First-principles data

NbCo2Ge in Fm-3m, P = 8 GPa | DFT (PBEsol) | calculated band gap: 0.00 eV
zinc blende ZnS in F-43m | PBEsol+D3(BJ) | V/N: 18.7 Å³ per atom; vs lab value: volume = 19.09 Å³/atom (diffraction)
SnHgSe2 in P-6m2, at the lattice parameters of PbHgSe2 | PBE+D3(BJ) | average nearest-neighbor distance ⟨d_NN⟩: 2.708 Å | average Sn-site bond length (3 nearest neighbors): 2.830 Å
Ge4Si3 in R3m | GFN1-xTB (tight binding) | V/N: 23.3 Å³ per atom
Pb6SSe2Te3 in C2/m | DFT (PBEsol) | formation enthalpy: -0.45 eV per atom
WMn2Sn in Fm-3m, +3.6% isotropic strain within the (001) plane | DFT (PBE) (remark: doubtful) | electronic DOS in a window of about ±0.2 eV centered on the Fermi energy: 0.368 states/eV per atom
Si3CO8 in C2, -1.5% isotropic strain within the (001) plane | GLLB-SC | electron effective mass: 0.56 m_0
RhNi2 in P-3m1 | DFT (PBE) | electronic DOS in a window of about ±0.2 eV centered on the Fermi energy: 1.590 states/eV per atom | avg. Fermi velocity v_F: 2.749 10⁵ m/s | spin polarization around the Fermi energy: -49.28 % | largest local magnetic moment (spin contribution): 0.765 μB
Ge3Si in P3m1 | DFT (PBE) | unit-cell parameter a: 4.006 Å | unit-cell parameter c: 13.14 Å | ρ: 4.471 g/cm^3 | average nearest-neighbor distance ⟨d_NN⟩: 2.448 Å
MgPt4Sn in F-43m | SevenNet-0 (machine-learned potential) | formation enthalpy: -0.44 eV per atom
Sc6GaN7 in Immm, -0.5% isotropic strain within the (001) plane | SevenNet-l3i5 (machine-learned potential) | energy difference ΔE with respect to the unstrained lattice: 0.752 meV per atom | mean in-plane stress σ_∥ (positive = tensile): -2.141 GPa
Sn3SiSe8 in Immm | DFT-LDA | electronic DOS in a window of about ±0.4 eV centered on the Fermi energy: 0.412 states/eV per atom